H2CdO2 (space group P-3m1, #164), +2% (0001) biaxial strain; PBE+D3(BJ); c33: 50.92 GPa; c44: 17.98 GPa; strain energy E_s: 3.303 meV per atom; average in-plane stress (tensile positive): 2.767 GPa; Poisson's ratio (Voigt–Reuss–Hill average): 0.277
wurtzite ZnS (space group P63mc); DFT (PBEsol); c33: 150.7 GPa; c44: 28.33 GPa; Poisson's ratio (Voigt–Reuss–Hill average): 0.313; speed of sound (longitudinal, polycrystalline): 5.430 km s⁻¹; transverse acoustic velocity v_T in polycrystalline form: 2.833 km s⁻¹; Debye temperature from elastic constants: 352.6 K; vs observed: C33 = 140.8 GPa, C44 = 28.6 GPa, Poisson's ratio = 0.31 (single crystal); ZnS (F-43m): transverse speed of sound = 2.78 km/s (from the shear modulus and density); ZnS (phase not stated): Debye temperature = 315 K (calorimetric, limit T to 0 K); ZnS (sphalerite, F-43m): longitudinal speed of sound = 5.38 km/s (isotropic polycrystal average)
SnSi3 (space group P-4m2, #115), +0.75% (001) biaxial strain; DFT (PBEsol); c33: 116.5 GPa; c44: 56.38 GPa; strain energy E_s: 1.012 meV per atom; average in-plane stress (tensile positive): 1.017 GPa; Poisson's ratio (Voigt–Reuss–Hill average): 0.237; speed of sound (longitudinal, polycrystalline): 6.125 km s⁻¹
BeCl2 (space group P3121, #152); DFT (PBEsol); c33: 67.27 GPa; c44: 19.20 GPa; speed of sound (longitudinal, polycrystalline): 4.358 km s⁻¹; transverse acoustic velocity v_T in polycrystalline form: 2.577 km s⁻¹; Debye temperature from elastic constants: 310.6 K